Simulation summary

WVS2Te2 (P3m1), ε_biax = +1.5% in the (0001) plane / r2SCAN+rVV10 / density of states at the Fermi level 0.221 states/eV per atom / spin polarization around the Fermi energy -1.12 % / largest single-site spin moment (m_max) 0.931 μ_B
CoWP (Pnma), +1% strain applied along the [010] axis / CHGNet 0.3.0 (machine-learned potential) (remark: doubtful: it relaxed to a cell whose proportions differ from the given one's by over 8%) / E_strain 0.163 meV atom⁻¹ / uniaxial normal stress (compression negative) 0.435 GPa
NiPS3 (C2/m), ε_biax = -1% in the (001) plane / SCAN / largest single-site spin moment (m_max) 1.363 μ_B; vs expt.: unstrained NiPS3 (monoclinic layered honeycomb, C2/m): ordered moment 1.05 μB (for Ni, quoted from earlier experiment)
CsBiF6 (R-3), ε_biax = +0.5% in the (0001) plane / DFT-PBE / atomic volume 21 Å3/atom; vs expt.: unstrained CsBiF6 (R-3): volume 18.78 Å³/atom (diffraction)
Cs2KScI6 (Fm-3m) / DFT-PBEsol / atomic volume 46 Å3/atom
BaGa2As2 (P21/c), at 3 GPa / PET-OMAD-S (machine-learned potential) / atomic volume 23 Å3/atom; vs expt.: BaGa2As2 (P21/c) at ambient pressure: volume 25.62 Å³/atom (200 K, diffraction)
MnS (Cmc21), applied [100]–[010] shear of +3% / DFT-PBEsol (remark: doubtful) / directional harmonic mean hole mass ⟨1/mh*⟩⁻¹ 1.231 m₀
NaCsSe (P4/nmm) / DFT-PBEsol / atomic volume 37 Å3/atom; vs expt.: volume 33.56 Å³/atom (diffraction)